Calculated properties

| crystal | symmetry | system | method | mean atomic volume [A^3/atom] | lab value |
|---|---|---|---|---|---|
| Y₂PtTe₂ | No. 164 | - | PBE | 33.9 | - |
| Ag₂Zn₂TeO₆ | No. 12 | - | r2SCANh | 13.8 | - |
| Pd₂TeS₆ | No. 2 | - | HSE06+D3 | 19.5 | - |
| TlBiSe2 | R-3m | - | r2SCAN+rVV10 | 29.5 | - |
| Tm₂Pt₄CdIn | No. 123 | - | PBE | 19.1 | - |
| Mn₄FeSb₄ | No. 187 | - | r2SCAN | 19.9 | - |
| MnBi | P4/mmm | - | r2SCAN | 23.2 | MnBi (P63/mmc): volume 24.50 Å³/atom (diffraction) |
| Li2TiN2 | Ibam | - | HSE06 | 11.4 | - |
| MnFe₂Sn₂O₇(OH)₃ | No. 31 | - | r2SCAN | 9.6 | - |
| KFeS₂ | No. 5 | - | r2SCAN | 26.3 | KFeS2 (C2/c): volume 24.80 Å³/atom (diffraction) |
| Tl4GeTe3 | I4/mcm | - | PBE | 32.0 | - |
| RbAu₂Br₇ | No. 15 | spin-restricted | r2SCAN+rVV10 | 31.5 | - |
| Li₃Co₂(PO₄)(P₂O₇) | No. 1 | - | r2SCAN | 12.0 | - |
| Te | I4/mmm | - | PBE | 39.5 | Te (P3121): volume 34.00 Å³/atom (diffraction) |
| Tl₂Pb₂Se₃ | No. 166 | - | r2SCAN+rVV10 | 30.4 | - |
| Na₂LiSn | No. 225 | - | r2SCAN | 25.5 | - |